Within GGA-PBEsol, a zirconium atom occupying a titanium lattice site (ZrTi) in MgTiFe4 (space group F-43m) (substituted fraction x = 1/4) (remark: doubtful) is found to have a D(E) averaged from about 0.4 eV below to about 0.4 eV above EF of 0.817 states/eV per atom, a spin polarization around the Fermi energy of 5.60 %, a M_tot per cell of 21.1 μ_B and a maximum spin magnetic moment on a single atom of 1.567 μ_B. Within DFT-LDA, a neutral H interstitial in Ti2Al (space group I4/mmm) (27-atom cell) is found to have a D(E) averaged from about 0.4 eV below to about 0.4 eV above EF of 0.910 states/eV per atom. Within optB86b-vdW, a tungsten atom occupying a tin lattice site (WSn) in Cu3Sn (space group P63/mmc) (dopant: W, 25%) is found to have a D(E) averaged from about 0.4 eV below to about 0.4 eV above EF of 0.454 states/eV per atom. A tungsten atom occupying a ruthenium lattice site (WRu) in ruthenium oxide (space group Pa-3) (substituted fraction x = 1/8) was studied in PET-MAD-S 1.6 (machine-learned potential), where its substitution energy E_sub equals -2.8 eV. a (101)-oriented SrGaAlS4 surface (space group P4/nbm) (film thickness 9.2 Å) was studied in PET-OMat-S (machine-learned potential), where its surface energy σ equals 0.6 J/m^2. Within r2SCAN meta-GGA, Sc3GaAl2P6 (space group C222) is found to have a volume per atom of 21 A^3/atom. Within r²SCAN+D3(BJ), K2MgGeS4 (space group C2) is found to have a formation energy per atom of -1.3 eV per atom. An iron atom occupying an iridium lattice site (FeIr) in Zr3IrRhAuZn3 (space group P3) (substituted fraction x = 1/6) was studied in r2SCAN meta-GGA, where its substitution energy E_sub equals 2.3 eV. The (110) surface of Ba2Ta2O7 (space group C2/m) (6.2 Å film) was studied in HSE06 hybrid DFT, where its mean nearest-neighbour distance equals 1.969 angstrom, its separation of the film's two opposite outermost atomic planes equals 4.688 angstrom and its separation of the closest pair of atoms equals 1.815 angstrom. Within r²SCAN+SOC, the neutral zirconium vacancy (VZr) (site 2 of 2) in Zr3Ta5C8 (space group C2/m) (48-atom supercell, referenced to the pure elements) (remark: doubtful: it includes the strain energy of another functional's geometry) is found to have a defect formation enthalpy ΔHf of 6.2 eV. Within MN15, Pt substituting for Se (site 2 of 2) in GaSe (space group P-6m2) (6.25% Pt) is found to have a theoretical widest DOS gap near the Fermi level EF of 2.400 eV and a theoretical highest occupied to lowest unoccupied eigenvalue gap of 2.400 eV. Experiment gives undoped GaSe (P-6m2) a band gap of 2.0 eV (300 K). Within r2SCAN meta-GGA, K3Na3BiSb (space group Cm) (remark: doubtful: it includes the strain energy of another functional's geometry) is found to have an alloy formation enthalpy from the P3m1 parent compounds K3Na3Bi2 and K3Na3Sb2 of 0.709 meV/atom. A neutral Ba vacancy (3-fold site) in Ba2HgAsSb (space group P-1) (30-atom cell, from the pure elements) was studied in HSE06 hybrid DFT (remark: doubtful: it includes the strain energy of another functional's geometry), where its defect formation enthalpy ΔHf equals 5.0 eV. Within GGA-PBEsol, Cs2K3CuBi2 (space group R3m) is found to have a longitudinal sound speed in the polycrystalline material of 2.231 km/s, an aggregate shear-wave velocity VS of 1.171 km/s and a Debye temperature (elastic) of 114.7 K. Within GGA-PBEsol, Cs2CrF6 (space group Fm-3m) is found to have a volume per atom of 20 A^3/atom. Experiment gives it a volume of 20.40 Å³/atom (diffraction). Within GGA-PBEsol, a (11-20)-oriented ZrTi2VN4 surface (space group R-3m) (film thickness 7.5 Å) is found to have a surface energy σ of 2.7 J/m^2. Within TM, a (010)-oriented KAu3Sn3 surface (space group Pmmn) (film thickness 11.5 Å) is found to have a theoretical band gap Eg of 0.0 eV. Within BEEF-vdW, a zirconium atom occupying a scandium lattice site (ZrSc) in ScNb2Al (space group P4/mmm) (substituted fraction x = 1/8) is found to have a D(E) averaged from about 0.4 eV below to about 0.4 eV above EF of 0.905 states/eV per atom. Pd4Ag3 (space group Immm) was studied in r2SCAN meta-GGA, where its lattice parameter along the a axis equals 2.796 angstrom, its unit-cell edge length b equals 4.024 angstrom, its lattice parameter c equals 19.71 angstrom, its ρ_calc equals 11.22 g/cm3, its mean nearest-neighbour distance equals 2.790 angstrom and its average distance from Ag to its 12 nearest neighbors equals 2.821 angstrom. A (100) slab of Pd8SbTe2 (thickness ≈ 7 Å, indices referred to the ordered cell, Se substituted for the outermost Te) was studied in WC, where its D(E) averaged from about 0.2 eV below to about 0.2 eV above EF equals 0.428 states/eV per atom. Within TM, a rhenium atom occupying a germanium lattice site (ReGe) (site 1 of 2) in germanium(IV) selenide (space group Fdd2) (substituted fraction x = 1/12) (remark: doubtful: it includes the strain energy of another functional's geometry) is found to have a substitution energy E_sub of 1.5 eV. A neutral native oxygen interstitial (O(i)) in barium iron tantalate (space group P4/mmm) (30-atom supercell, referenced to the pure elements) was studied in r2SCAN meta-GGA (remark: not the ground state), where its defect formation enthalpy ΔHf equals 1.7 eV. The neutral zinc vacancy (VZn) in RuAuZn2 (space group P4/mmm) (32-atom supercell, referenced to the pure elements) was studied in GGA-PBEsol, where its defect formation enthalpy ΔHf equals 2.3 eV. Within r2SCAN meta-GGA, a (110)-oriented Ti2Ru3Ni2Al3 surface (space group P4mm) (film thickness 4.3 Å) is found to have a surface energy σ of 2.3 J/m^2. The neutral tin vacancy (VSn) (14-fold site) in AuSn3 (space group C2) (32-atom host supercell, Sn-rich regime) was studied in PET-OMat-S (machine-learned potential), where its defect formation enthalpy ΔHf equals 0.6 eV. Within vdW-DF, a neutral chromium-on-manganese antisite (CrMn) in Mn2Cr3GaS8 (space group R-3m) (28 atoms per supercell) is found to have a M_tot per cell of 1 μ_B and a maximum spin magnetic moment on a single atom of 4.207 μ_B. The neutral scandium vacancy (VSc) in ScRh3B2 (space group P6/mmm) (36-atom supercell, referenced to the pure elements) was studied in MACE-MPA-0 (machine-learned potential), where its defect formation enthalpy ΔHf equals 3.1 eV. Within MS-B86bl, a (001)-oriented IrAl3 surface (space group Cmcm) (film thickness 8.4 Å) is found to have a work function of 4.2 eV. Within optB88-vdW, ScMnPb (space group P4/nmm) is found to have a net spin moment of 1.2 μB/atom. Within r²SCAN+rVV10, a (100)-oriented Cs2PdTe2 surface (space group Immm) (film thickness 4.1 Å) is found to have a surface energy σ of 0.5 J/m^2. a (110)-oriented La3Cu surface (space group P4/mmm) (film thickness 5.1 Å) was studied in optB88-vdW (remark: doubtful: it includes the strain energy of another functional's geometry), where its surface energy σ equals 0.8 J/m^2. The (0001) surface of Co2PtNi3 (space group R-3m) (12.4 Å film) was studied in HSE06 hybrid DFT (remark: doubtful: the cells may be in different spin or electronic states, so their differences needn't come from the stated change), where its net spin moment equals 1.2 μB/atom.